Calculated properties

At the r2SCAN level, PtMg7Ge2 [P3m1] shows an absorption cross section per particle volume (C_abs/V) for a small sphere immersed in water, 400 to 700 nm of 8.7 μm²/μm³ and an absorption cross section per particle volume (C_abs/V) for a small sphere immersed in water, 700 to 1350 nm of 7.2 μm²/μm³. According to r2SCAN+rVV10 shifted to the HSE06 gap, C6H6S5 [P2_1/c] has an index of refraction at 31° to the a-axis for a wavelength of 589 nm of 1.90, a b-axis refractive index at 589 nm of 2.20 and a refractive index at 589 nm at 30° to the c axis of 2.48. At the r2SCAN level, Sr3Cu2Al7 [R-3m] shows a shortest Cu–Al distance of 2.54 Å, a NN Al–Al separation of 2.84 Å, a shortest Sr–Cu distance of 3.30 Å and a shortest Sr–Al distance of 3.36 Å. At the r2SCAN level, Ga5IrRu4 [P4/mmm] shows an interband part of Im ε(ω) at a photon energy of 0.5 eV of 36, an interband part of Im ε(ω) at a photon energy of 0.75 eV of 12, an interband part of Im ε(ω) at a photon energy of 1 eV of 6.3, an interband part of Im ε(ω) at a photon energy of 1.25 eV of 5.0, an interband part of Im ε(ω) at a photon energy of 1.5 eV of 4.5 and an interband part of Im ε(ω) at a photon energy of 2 eV of 6.3. At the r2SCAN level, BiPd14Mg [P4/mmm] shows a bulk modulus B of 164 GPa. According to r2SCAN, SnHgCu2S4 [Pmn2_1] has a D(EF) with spin-orbit interaction of 0.002 per eV per atom. At the r2SCAN+U level, K2Fe4Cm2O11 [Cmmm] shows a Cm 5f orbital occupancy per atom of 7.1, an occupied Cm 5f band center relative to the Fermi level of -1.50 eV, a per-atom electron population of the occupied O(2p) states of 5.0 and a centre of gravity of the occupied O 2p states with respect to the Fermi energy of -3.00 eV. At the r2SCAN+rVV10 level, Sn3PtS8 [R-3m] shows an average Bader charge of Pt of 0.57 e, an average Bader charge of Sn of 1.67 e and an average Bader charge of S of -0.70 e. At the r2SCAN+rVV10 level, UMn2Tl3Se6 [C2/m] shows a mean atomic volume of 25.9 Å³/atom. At the r2SCAN level, GaCs2F5 [P4/mmm] shows a ΔE_hull of 0.0 meV per atom, a crystal binding energy relative to isolated atoms of 4.13 eV atom⁻¹ and a mass per unit volume of 4.15 g/cm3. At the r2SCAN+U level, Mn3TiP4O16 [Pm] shows an electron effective mass me* along the b direction of 0.86 mₑ, an effective mass of electrons in the [10−1] direction of 2.3 mₑ and an electron effective mass in a direction tilted 27 degrees from the a axis of 8.3 mₑ. According to r2SCAN, Sc5Ni2Te [I4/mcm] has a Sc 3d projected DOS at the Fermi level (states/eV per Sc atom) of 0.67, a Ni 3d projected DOS at the Fermi level (states/eV per Ni atom) of 0.21, a Te 5s projected DOS at the Fermi level (states/eV per Te atom) of 0.007 and a Te 5p projected DOS at the Fermi level (states/eV per Te atom) of 0.029. According to r2SCAN, zinc-blende cuprous chloride [F-43m] has a mean atomic volume of 19.2 Å³/atom. Measurements on it find a volume of 19.90 Å³/atom (diffraction). According to r2SCAN, MgAu2In [Fm-3m] has a mean atomic volume of 18.6 Å³/atom. According to r2SCAN+rVV10 shifted to the HSE06 gap, C9H6AuClN3PS3 [P-1] has a refractive index at 589 nm at 31° to the c axis of 1.89, an index of refraction at 27° to the a-axis for a wavelength of 589 nm of 1.98 and a n(589 nm) at 37° from the b axis of 2.16. At the r2SCAN level, Ca2Pd4AlSn3 [P-4m2] shows a Vzz at the Ca nucleus of 0.78 ×10²¹ V/m², a η of the EFG at Ca of 0.49, a Ca quadrupolar coupling constant CQ (absolute value) of 0.767 MHz, a highest-frequency Ca NQR line of 0.160 MHz, a Vzz at the Al nucleus of -0.87 ×10²¹ V/m² and a η of the EFG at Al of 0.00.